According to GFN1-xTB (tight binding), NbMoS4 (Cm) (remark: doubtful: it relaxed to a cell whose proportions differ from the given one's by over 8%) has a DOS within ~0.2 eV of EF of 0.791 states/eV per atom, a modulus of rigidity (Hill average) of 18.20 GPa, a polycrystalline Young's modulus (Hill) of 48.62 GPa and a VRH Poisson's ratio of 0.336. According to GGA-PBEsol, GaAlPSb (R3m) (on the lattice of GaAlAsSb) (remark: doubtful) has a DOS within ~0.2 eV of EF of 0.046 states/eV per atom. According to r2SCAN meta-GGA, SrRuO3 (Pm-3m) (using the SrHfO3 cell parameters) has a DOS within ~0.2 eV of EF of 0.286 states/eV per atom, a spin polarization near EF of -41.72 % and a highest spin moment of any atom of 1.789 Bohr magnetons. Experimentally, SrRuO3 (Pnma) has an ordered moment of 1.4 μB (for Ru, at a low temperature, by neutron diffraction, on a powder). At the r2SCAN+SOC level, WMoN2 (Pmm2) (+0.75% strain applied along the [100] axis) shows a DOS within ~0.2 eV of EF of 0.522 states/eV per atom and an average Fermi velocity of 5.306 10⁵ m/s. According to SCAN, Pb2HgSe3 (Immm) (remark: doubtful) has a DOS within ~0.2 eV of EF of 0.084 states/eV per atom. According to GGA-PBEsol, PtCu (Pmmn) has a DOS within ~0.2 eV of EF of 0.798 states/eV per atom, an average Fermi velocity of 3.545 10⁵ m/s, a free-carrier plasma energy averaged over all directions of 5.531 eV and a direction-averaged ρλ of 8.094 10⁻¹⁶ Ω m². At the DFT-LDA level, V4Zn5 (I4/mmm) shows a DOS within ~0.2 eV of EF of 0.656 states/eV per atom. At the PBE+D3(BJ) level, Bi3Se4 (R-3m) shows a DOS within ~0.2 eV of EF of 0.396 states/eV per atom. At the GGA-PBEsol level, Lu (P63/mmc) (ε_biax = +3% in the (0001) plane, all other strains zero) shows a DOS within ~0.2 eV of EF of 1.637 states/eV per atom, an average Fermi velocity of 3.205 10⁵ m/s, a strain energy per atom of 17.82 meV/atom and an average in-plane stress (tensile positive) of 3.435 GPa. According to LAK, HfVN2 (P4/mmm) (remark: doubtful) has a DOS within ~0.2 eV of EF of 0.767 states/eV per atom and an average Fermi velocity of 4.107 10⁵ m/s. According to GGA-PBE, Cd3Se2Te (P-3m1) has a DOS within ~0.2 eV of EF of 0.222 states/eV per atom. At the GGA-PBE level, Ag2In (P63/mmc) shows a DOS within ~0.2 eV of EF of 0.257 states/eV per atom. At the DFT-LDA level, Ni3Zn (Pm-3m) shows a DOS within ~0.2 eV of EF of 1.030 states/eV per atom, an average Fermi velocity of 2.455 10⁵ m/s, a spin polarization near EF of -42.64 %, a modulus of rigidity (Hill average) of 77.03 GPa, a polycrystalline Young's modulus (Hill) of 207.3 GPa and an elastic stiffness constant C11 of 273.3 GPa. According to r2SCAN meta-GGA, PtCoNiSi6 (I4mm) (at p = 6 GPa) has a DOS within ~0.2 eV of EF of 0.118 states/eV per atom. At the revPBE level, Mo5Cr2 (Fmmm) (ε_biax = +2% in the (001) plane, all other strains zero) shows a DOS within ~0.2 eV of EF of 0.758 states/eV per atom. At the DFT-LDA level, Hg2CuTi-type Mn2CoGe (-0.5% strain applied along the [001] axis) shows a DOS within ~0.2 eV of EF of 0.852 states/eV per atom, an average Fermi velocity of 1.266 10⁵ m/s, a spin polarization near EF of 92.62 %, a highest spin moment of any atom of 2.463 Bohr magnetons, a strain energy per atom of 0.108 meV/atom and a uniaxial stress σ (positive in tension) of -0.712 GPa.